CuSn(NH3)2(OH)6 (P-1): calculated and measured properties

Volume
- calculated, r²SCAN+D3(BJ): 7.484 Å³/atom
- calculated, rev-vdW-DF2: 7.741 Å³/atom
- calculated, SevenNet-0+D3(BJ) (machine-learned potential): 7.643 Å³/atom
- calculated, PET-OMat-S+D3(BJ) (machine-learned potential): 7.638 Å³/atom
- calculated, r²SCAN+U+rVV10: 7.54 Å³/atom
- calculated, r²SCAN+rVV10: 7.55 Å³/atom
- expt.: 7.88 Å³/atom (diffraction)